First-principles data

| crystal | space group | system | theory | remark | result | observed |
|---|---|---|---|---|---|---|
| ordered Sn<sub>0.375</sub>Si<sub>0.625</sub> | Cm, #8 | - | LDA | - | atomic volume 24.1 Å3/atom | - |
| Sr<sub>2</sub>LuPO<sub>6</sub> | Fm-3m, #225 | Fm-3m starting geometry | r2SCAN | - | static relative permittivity 19.0 | - |
| PtZn<sub>3</sub> intermetallic | P-6m2, #187 | - | optPBE-vdW | - | atomic volume 15.4 Å3/atom | - |
| Ga<sub>2</sub>In<sub>2</sub>AlN<sub>5</sub> (gallium indium aluminum nitride) | R-3m, #166 | - | HSE06 | - | calculated band gap E<sub>g</sub> 2.32 eV | - |
| WVS3Se | P3m1 | - | r2SCAN+D3(BJ) | without LO-TO splitting | highest Γ-point phonon frequency 441 cm-1 | - |
| Ba<sub>5</sub>P<sub>4</sub> (barium phosphide) | Cmce, #64 | - | r2SCAN | - | atomic volume 32.9 Å3/atom | Ba5P4 (Pnma): volume 32.10 Å³/atom (diffraction) |
| KBiSSe | R3m, #160 | - | r2SCAN | - | atomic volume 28.9 Å3/atom | - |
| Ti<sub>3</sub>SO<sub>5</sub> | P31m, #157 | - | HSE06+D3(BJ) | - | heat of formation -2.75 eV atom⁻¹ | - |
| BaTiO3 | Amm2 | - | PBEsol | - | atomic volume 12.7 Å3/atom | volume 12.85 Å³/atom (diffraction) |
| CuZn<sub>2</sub>AlTe<sub>4</sub> (copper zinc aluminum telluride) | I-42m, #121 | - | PBEsol | - | hole effective mass m<sub>h</sub>* harmonically averaged over directions 0.237 m_e; Hill shear modulus 24.93 GPa; isotropic Young's modulus in the Voigt–Reuss–Hill (VRH) scheme 64.79 GPa; elastic stiffness coefficient c<sub>11</sub> 75.45 GPa; elastic stiffness coefficient c<sub>12</sub> 42.84 GPa | - |
| Nb<sub>5</sub>Ru intermetallic | P4/mmm, #123 | - | PET-MAD-S 1.6 (machine-learned potential) | - | atomic volume 17.3 Å3/atom | - |
| rock-salt indium monotelluride | - | biaxial ε<sub>∥</sub> = +1.2%, (111) plane | r2SCAN | - | a 6.253 Å; ρ 6.589 g/cm3; average nearest-neighbor distance ⟨d<sub>NN</sub>⟩ 3.126 Å; d<sub>min</sub>(In–first shell) 3.126 Å; longest In–neighbour distance in the first coordination sphere 3.126 Å; strain component in the direction normal to (111) -1.264 % | unstrained InTe (Fm-3m): a = 6.177 Å (298 K); unstrained InTe (tetragonal, I4/mcm): density 6.29 g/cm³ |
| Hg<sub>2</sub>Ga<sub>2</sub>S<sub>3</sub>Te | P3m1, #156 | external pressure of 1 GPa | r2SCAN+D3(BJ) | - | density of states within about 0.2 eV of the Fermi energy 0.458 states/eV per atom | - |
| Zr<sub>2</sub>VC<sub>3</sub> (zirconium vanadium carbide) | I4/mmm, #139 | - | PBEsol | - | density of states within about 0.2 eV of the Fermi energy 0.396 states/eV per atom; Hill shear modulus 176.7 GPa; isotropic Young's modulus in the Voigt–Reuss–Hill (VRH) scheme 428.3 GPa; elastic stiffness coefficient c<sub>11</sub> 471.2 GPa; elastic stiffness coefficient c<sub>12</sub> 156.0 GPa; elastic stiffness coefficient c<sub>13</sub> 106.7 GPa | - |
| In2BiSb | P-4m2 | - | PET-OMAD-S (machine-learned potential) | - | atomic volume 36.2 Å3/atom | - |
| NaGeAs | P6<sub>3</sub>mc, #186 | constrained to the NaGeP lattice | AM05 | - | calculated band gap E<sub>g</sub> 0.47 eV | - |
| Hf<sub>2</sub>N<sub>2</sub>Se | P-3m1, #164 | - | PBEsol | - | atomic volume 14.6 Å3/atom | - |
| NbZn<sub>2</sub>Mg intermetallic | P4/mmm, #123 | - | SevenNet-l3i5 (machine-learned potential) | - | elastic stiffness coefficient c<sub>44</sub> 68.88 GPa; Poisson's ratio (Hill) 0.332; v<sub>L</sub> (polycrystal) 4.963 km s⁻¹; polycrystalline transverse sound velocity 2.490 km s⁻¹; elastic Debye temperature θ<sub>D</sub> 326.3 K | - |
| CdPtH<sub>6</sub> (cadmium platinum hydride) | R-3, #148 | - | HSE06 | - | electron effective mass m* 0.32 m_e | - |
| HfCuGa5 | P4/mmm | - | vdW-DF3-opt1 | - | density of states within about 0.2 eV of the Fermi energy 0.337 states/eV per atom | - |
| Hg5S2Se3 | I-4m2 | - | PET-OMat-S (machine-learned potential) | - | lowest Γ-point phonon frequency excluding acoustic modes (imaginary reported as negative) 20.97 cm-1 | - |
| ScAgCuSi | F-43m | - | rMS-RPBEl | - | atomic volume 15.7 Å3/atom | - |
| Ca<sub>3</sub>PCl<sub>3</sub> | Cmmm, #65 | - | PBEsol | - | lowest Γ-point phonon frequency excluding acoustic modes (imaginary reported as negative) 70.19 cm-1; mean high-frequency relative permittivity 4.627; directionally averaged long-wavelength refractive index 2.151 | - |
| Ga<sub>3</sub>AlN<sub>3</sub>As | P3m1, #156 | strained +3.6% in shear between [1-100] and [11-20] | PBEsol | doubtful | strain energy per atom 4.519 meV per atom | - |
| CaMgLaGa | F-43m | - | PBEsol+D3 | - | atomic volume 26.1 Å3/atom | - |
| CoCuCrS<sub>4</sub> (cobalt copper chromium sulfide) | P222, #16 | - | r2SCAN+rVV10 | doubtful | heat of formation -0.54 eV atom⁻¹ | - |
| In4GaPAs4 | Imm2 | - | r2SCAN | - | atomic volume 26.7 Å3/atom | - |
| Mg<sub>3</sub>Zn<sub>2</sub>S<sub>3</sub>Se<sub>2</sub> | R3m, #160 | -0.75% strain applied along the [1-100] axis | PBEsol | without LO-TO splitting | highest Γ-point phonon frequency 382 cm-1 | - |
| GaCu<sub>3</sub> intermetallic | Pm-3m, #221 | - | LDA | without LO-TO splitting | highest Γ-point phonon frequency 244 cm-1 | - |
| RbPN<sub>2</sub> | I4/mcm, #140 | - | PBEsol | - | Hill shear modulus 11.20 GPa; isotropic Young's modulus in the Voigt–Reuss–Hill (VRH) scheme 28.26 GPa; elastic stiffness coefficient c<sub>11</sub> 46.75 GPa; elastic stiffness coefficient c<sub>12</sub> 6.54 GPa; elastic stiffness coefficient c<sub>13</sub> 12.77 GPa; elastic stiffness coefficient c<sub>33</sub> 24.95 GPa | - |
| V<sub>4</sub>SiS<sub>8</sub> | F-43m, #216 | - | r2SCAN | - | density of states within about 0.4 eV of the Fermi energy 0.266 states/eV per atom; spin polarisation near the Fermi level -80.68 %; maximum local spin moment 0.973 Bohr magnetons | - |
| ordered Mg<sub>0.75</sub>Hg<sub>0.25</sub>S | Cmmm, #65 | - | HSE06 | - | calculated direct gap E<sub>g</sub>,dir 1.050 eV | - |